DFT results

Crystal  Symmetry  System  Method  Remark  Result  experimental value
orthorhombic FeSe2  -  -  PBEsol  without LO-TO splitting  highest phonon wavenumber at q = 0 (without LO–TO splitting) 327 1/cm  -
C2HfSi  P-4m2, No. 115  -  r2SCAN  doubtful  ΔHf -0.14 eV/atom  -
rock-salt MgSe  Fm-3m  -  PBE  -  average volume per atom 21.4 Å³ per atom  -
TaTi2W  F-43m, No. 216  -  r2SCAN  doubtful  Hill shear modulus 49.51 GPa; isotropic Young's modulus in the Voigt–Reuss–Hill (VRH) scheme 135.9 GPa; elastic stiffness c11 244.9 GPa; elastic stiffness c12 142.8 GPa; elastic stiffness c44 48.53 GPa; Hill-averaged Poisson ratio 0.372  -
TaMo3  P4/mmm  -  LAK  doubtful  density of states within about 0.2 eV of the Fermi energy 0.455 states/eV per atom  -
AsBIn2Sb2  I-4m2, No. 119  -  r2SCAN  -  density 5.751 g/cm3; mean nearest-neighbor separation 2.517 Å; lattice parameter a 4.165 Å; c-axis length 18.60 Å; average nearest-neighbor distance at the 4-coordinate B site 2.418 Å  -
fcc Rh  -  -  LDA  -  average volume per atom 13.2 Å³ per atom  volume = 13.75 Å³/atom (diffraction)
BrClLi2  P4/mmm, No. 123  -  PBE  -  average volume per atom 19.1 Å³ per atom  -
halite (ClNa)  -  -  optB88-vdW  -  average volume per atom 21.8 Å³ per atom  volume = 22.43 Å³/atom (diffraction)
hexagonal La2O2S  P-3m1, No. 164  16 GPa  LDA  doubtful  electron effective mass 0.88 m_0  -
antifluorite Li2Se  Fm-3m  +2% biaxial strain in the (111) plane, other dimensions held  PET-OMat-S (machine-learned potential)  -  strain energy 3.603 meV atom⁻¹; mean in-plane normal stress in the tension-positive convention 1.439 GPa  -
In  I4/mmm  +2.4% uniaxial strain along [100]  r2SCAN  doubtful: the k-mesh, or the interpolation on it, may be too coarse  strain energy -0.565 meV atom⁻¹; σ (uniaxial, tension positive) 0.185 GPa  -